Calculations on YCu4Zn2 (I4/mmm, no. 139) (+0.75% biaxial strain in the (001) plane) with PBEsol yield a near-Fermi-level density of states (DOS, window half-width ≈ 0.2 eV) of 0.462 states/eV per atom, a strain energy per atom of 1.189 meV/atom and an average in-plane stress (σ_xx + σ_yy)/2 (tensile > 0) of 1.761 GPa. Calculations on BeZn2STe2 (P63mc) (-3% biaxial strain in the (11-20) plane) with PBEsol yield a strain energy per atom of 15.69 meV/atom and an average in-plane stress (σ_xx + σ_yy)/2 (tensile > 0) of -3.586 GPa. With r2SCAN+D3(BJ)-ATM, we obtain for CaRhSn (P4/nmm, no. 129) a near-Fermi-level density of states (DOS, window half-width ≈ 0.4 eV) of 0.607 states/eV per atom. With HSE06, we obtain for Mo2Si (I4/mcm, no. 140) (+1.8% shear strain between [100] and [001]) (remark: without LO-TO splitting) a top zone-centre optical mode of 476 cm^-1. Calculations on Sr2InNbO6 (Fm-3m, no. 225) with MACE-MPA-0+D3(BJ) (machine-learned potential) yield a mean atomic volume of 14.0 Å³/atom. When Sr2InNbO6 (P21/c) is measured, the volume is 13.36 Å³/atom (diffraction). With r2SCAN+D3(BJ), we obtain for IrTeCl (P3m1, no. 156) a mean atomic volume of 23.8 Å³/atom. Calculations on Rh2CuAl3 (P4/mmm) with r2SCAN yield an E_f of -0.86 eV/atom. Calculations on wurtzite MgTe with B1WC yield a theoretical minimum direct energy gap of 3.374 eV. Experiment gives it a band gap of 3.49 eV (β, wurtzite, direct). Calculations on fluorite-type LuH2 with PET-OMat-S (machine-learned potential) yield a lowest ω_opt(Γ) (< 0 if imaginary) of 975.3 cm^-1. With HSE06, we obtain for SrCa5O6 (C2/m, no. 12) a mean atomic volume of 14.5 Å³/atom. With MVS, we obtain for CaAl2O4 (P6_322, no. 182) (remark: doubtful) a harmonic average of the effective mass of holes over crystal directions of 2.062 m0. With PBEsol, we obtain for PbO2 (I4_1/amd, no. 141) (+3% biaxial strain in the (100) plane) a near-Fermi-level density of states (DOS, window half-width ≈ 0.2 eV) of 0.759 states/eV per atom, a strain energy per atom of 15.57 meV/atom and an average in-plane stress (σ_xx + σ_yy)/2 (tensile > 0) of 4.741 GPa.